Calculated properties

crystal & space group & system & method & remark & result & experiment \\
\hline
Al$_4$AsPTe$_3$ & P-6m2 & - & MACE-MPA-0 (machine-learned potential) & - & formation enthalpy 0.05 eV/atom & - \\
MnPtSb & F-43m & - & r2SCAN & - & V/N 20.0 Å3/atom & volume = 19.96 Å³/atom (diffraction) \\
Ga3AlO6 & Cm & +1.5% shear strain between [100] and [010] & PBEsol & - & hole conductivity effective mass (directional harmonic mean) 2.931 m₀; ΔE vs. the undeformed cell 0.652 meV/atom; shearing stress (τ) 1.380 GPa & - \\
CuCo$_2$CrO$_4$ & C2/m & -1% biaxial strain in the (001) plane & PET-OMat-S (machine-learned potential) & - & ΔE vs. the undeformed cell 2.213 meV/atom; mean in-plane stress (negative in compression) -3.294 GPa & - \\
ZnTiBr$_6$ & R-3 & - & PET-MAD-S 1.6 (machine-learned potential) & - & min. optical phonon freq. at Γ (imag. as negative) -37.34 1/cm & - \\
SrAl$_2$ZrO$_6$ & R32 & at 6 GPa & PBE & - & CBM effective mass 1.40 m₀ & - \\
MgZnO$_2$ & P-6m2 & - & r2SCAN+D3(BJ) & - & V/N 11.0 Å3/atom & - \\
wolframite-type ScTaO4 & P2/c & -1.5% uniaxial strain along [001] & r2SCAN & - & V/N 11.7 Å3/atom & - \\
diplatinum silicide & P6$_3$/mmc & at 10 GPa & PBE & - & V/N 14.4 Å3/atom & Pt2Si (I4/mmm) at ambient pressure: volume = 15.49 Å³/atom (diffraction) \\
SnSeTe & P3m1 & - & PBE+D3(BJ) & - & V/N 27.1 Å3/atom & - \\
chalcopyrite copper aluminium disulphide & I-42d & +4.5% uniaxial strain along [100] & PBE+D3(BJ) & - & hole conductivity effective mass (directional harmonic mean) 0.730 m₀ & unstrained CuAlS2 (I-42d): hole mass = 1.1 m_e (single crystal, heavy holes, topmost valence band V1, from exciton translation mass 1.0-1.3, exciton reflectivity analysis) \\
MnFe$_2$PtGe$_2$ & P3m1 & on the lattice of MnFe2NiGe2 & PBEsol & - & average nearest-neighbor distance 2.415 angstrom; mean bond length between the Pt site and its 11 nearest neighbours 2.590 angstrom & - \\
KCu$_2$BN$_2$ & I4/mmm & - & r2SCAN & - & hole conductivity effective mass (directional harmonic mean) 1.264 m₀ & - \\
LaIr$_5$ & P6/mmm & on the lattice of LaCu5 & r2SCAN & - & theoretical energy gap 0.00 eV & unstrained LaIr5 (D2d, P6/mmm): band gap = 0 eV (a metal, no gap) \\
Tl$_6$SiGeF$_{14}$ & Cmmm & at 1.5 GPa & revPBE & doubtful & hole conductivity effective mass (directional harmonic mean) 1.135 m₀ & - \\
InGa$_3$Se$_2$S$_2$ & P3m1 & - & optB88-vdW & - & compression modulus 31 GPa & - \\
GeSe2 & Fdd2 & +0.75% biaxial strain in the (001) plane & PBE & - & V/N 33.9 Å3/atom & - \\
rubidium chloride & P6$_3$/mmc & - & PET-MAD-S 1.6 (machine-learned potential) & without LO-TO splitting & ω$_{max}$(Γ) 135 1/cm & RbCl (Fm-3m): highest zone-centre phonon = 118 cm⁻¹ (film, far-infrared transmission) \\
WMoTe4 & Cm & at 2 GPa & PBE+D3(BJ) & - & lattice constant a 13.57 angstrom; b 3.479 angstrom; lattice parameter c 6.027 angstrom; ρ 9.325 g/cm³; average nearest-neighbor distance 2.707 angstrom; minimum first-shell distance around Te 2.705 angstrom & - \\
yttrium orthoscandate & P3m1 & - & PBE & - & formation enthalpy -3.47 eV/atom & - \\
Ge2SSe & P21/m & - & rev-vdW-DF2 & - & ρ 4.790 g/cm³; average nearest-neighbor distance 2.491 angstrom & - \\
BaSrHfSnO6 & F-43m & +0.75% uniaxial strain along [110] & PBEsol & - & V/N 13.9 Å3/atom & - \\
titanium(IV) oxide & Fd-3m & +0.75% biaxial strain in the (001) plane & PET-OMAD-S (machine-learned potential) & - & ΔE vs. the undeformed cell 0.517 meV/atom; mean in-plane stress (negative in compression) 0.453 GPa & - \\
Cr$_2$MnP$_3$ & P-3m1 & - & PBEsol & - & ρ 5.856 g/cm³; average nearest-neighbor distance 2.288 angstrom; lattice constant a 3.074 angstrom; lattice parameter c 17.46 angstrom; mean bond length between the P site and its 6 nearest neighbours 2.295 angstrom & - \\